Calculated properties

With WC, we obtain for L12 Pt3Ge in Pm-3m an average DOS within approximately ±0.2 eV of the Fermi level of 0.393 states/eV per atom and an average electron speed at the Fermi level of 3.191 10⁵ m/s. Calculations on a two-dimensional (2D) nanosheet of BiSb3Se6 with RPBE (remark: doubtful) yield a conduction band minimum below the vacuum level of 4.93 eV. Calculations on MgBeZn2S4 in R3m with DFT (PBEsol) yield a formation enthalpy of -0.98 eV/atom. Calculations on antifluorite Rb2S in Fm-3m (at 2 GPa) with HSE06@PBE yield a theoretical minimum direct band gap of 3.785 eV. With DFT (PBEsol), we obtain for InGa2Sb3 in I-4m2 (+2.4% biaxial strain in the (100) plane) a total energy per atom referenced to zero strain of 10.02 meV/atom and a half-trace of the in-plane stress tensor (compression negative) of 2.230 GPa. Calculations on GeSi2 in P-3m1 (uniaxial strain ε = +1.2% along [1-100]) with PET-MAD-S 1.6 (machine-learned potential) yield a total energy per atom referenced to zero strain of 1.257 meV/atom and a uniaxial stress (tension positive) of 1.584 GPa. Calculations on AgBiF4 in R-3m with DFT (PBE) yield an electron effective mass of 0.77 m_e. With DFT (PBEsol), we obtain for B2 AuCd in Pm-3m (-0.5% biaxial strain in the (110) plane) an average volume per atom of 18.2 Å3/atom. In the lab, unstrained AuCd (Pm-3m) shows a volume of 18.30 Å³/atom (diffraction). With DFT (PBEsol), we obtain for ordered Mg0.25Zn0.75O in I-42m (+2.4% (001) biaxial strain, out-of-plane dimension fixed) a total energy per atom referenced to zero strain of 10.11 meV/atom and a half-trace of the in-plane stress tensor (compression negative) of 6.371 GPa. Calculations on ZrNbN2 in P3m1 (shear strain of +1.5% between the [1-100] and [0001] directions) with CHGNet 0.3.0 (machine-learned potential) yield a shearing stress of 0.231 GPa. With DFT (PBE), we obtain for Pd2RuNiGe2 in P-6m2 (at 2.5 GPa) an average DOS within approximately ±0.2 eV of the Fermi level of 0.544 states/eV per atom. With HSE06 hybrid DFT, we obtain for PbZnSe2 in P3m1 a theoretical minimum direct band gap of 1.966 eV.